Calculated properties

At the r2SCAN level, Ca3Zn2Ge3 (space group Cmcm) shows a volume of 21.5 Å³ per atom. At the HSE06 level, tetragonal sodium indium telluride NaInTe2 (space group I4/mcm, tetragonal) shows a volume of 31.6 Å³ per atom. Measurements on NaInTe2 (I4/mcm) find a volume of 31.53 Å³/atom (diffraction). According to vdW-DF-cx, trigonal cadmium selenide CdSe (space group P3_221, trigonal) has a volume of 24.0 Å³ per atom. As measured, CdSe (P63mc) has a volume of 28.05 Å³/atom (diffraction). At the r2SCAN level, tetragonal barium zinc antimonide BaZnSb2 (space group I4/mmm, tetragonal) shows a volume of 30.4 Å³ per atom. According to r2SCAN, orthorhombic Y2B3C2 (space group Cmmm, orthorhombic) has a volume of 12.1 Å³ per atom. Experiment gives it a volume of 12.16 Å³/atom (diffraction). According to r²SCAN+rVV10, orthorhombic sodium arsenide Na4As3 (space group Cmcm, orthorhombic) has a volume of 23.7 Å³ per atom. According to HSE06, CeSiBO5 (space group P31) has a volume of 11.3 Å³ per atom. As measured, CeSiBO5 (P31) has a volume of 11.32 Å³/atom (diffraction). According to r2SCAN, orthorhombic Sr-Ag compound SrAg (space group Pnma, orthorhombic) has a volume of 31.6 Å³ per atom. When SrAg (Pnma) is measured, the volume is 31.64 Å³/atom (diffraction). According to HSE06+D3, hexagonal BaOHI (space group P6_3mc, hexagonal) has a volume of 25.2 Å³ per atom. According to r²SCAN+rVV10, ScSbSe3 (space group R3m) has a volume of 25.5 Å³ per atom. According to r2SCAN, rhombohedral platinum selenide Pt3Se2 (space group R32, rhombohedral) has a volume of 18.8 Å³ per atom. At the r2SCAN level, tetragonal niobium gallium antimonide Nb5GaSb2 (space group I4/mcm, tetragonal) shows a volume of 18.3 Å³ per atom. According to r²SCAN+U, monoclinic aluminum chromium chloride AlCrCl6 (space group C2, monoclinic) has a volume of 23.6 Å³ per atom. At the r2SCAN level, Li2Ta4O11 (space group R-3c) shows a volume of 12.0 Å³ per atom. At the r2SCAN level, Zr3Ge2 (space group P4/mbm) shows a volume of 19.5 Å³ per atom. According to r²SCAN+U+rVV10, Cu2(PO4)F (space group C2/c) has a volume of 10.7 Å³ per atom. Measurements on it find a volume of 10.70 Å³/atom (diffraction). At the r2SCAN level, Li2EuSiSe4 (space group I-42m) shows a volume of 23.2 Å³ per atom. According to r2SCAN, hexagonal aluminum titanium vanadium nitride AlTi2V2N3 (space group P6_3/mmc, hexagonal) has a volume of 10.8 Å³ per atom. At the r2SCAN level, trigonal radium iridium oxide Ra4Ir2O9 (space group P-3m1, trigonal) shows a volume of 16.8 Å³ per atom. According to r²SCAN+rVV10, monoclinic lanthanum gallium nitride La2GaN3 (space group C2/c, monoclinic) has a volume of 15.4 Å³ per atom. At the r2SCAN level, CuPt-ordered AlGaAs2 shows a volume of 22.8 Å³ per atom. At the r2SCAN level, hexagonal Mn-Fe-Ga compound MnFeGa (space group P6_3/mmc, hexagonal) shows a volume of 13.3 Å³ per atom. At the r²SCAN+rVV10 level, monoclinic vanadium telluride V5Te8 (space group C2/m, monoclinic) shows a volume of 24.8 Å³ per atom. According to r2SCAN, orthorhombic In2ZnGeN4 (space group Pmn2_1, orthorhombic) has a volume of 13.4 Å³ per atom.